DFT results

[MEAM (force field)] L12 Fe3Pt [Pm-3m]: average volume per atom = 12.6 Å³ per atom [experiment: volume 14.49 Å³/atom (diffraction)]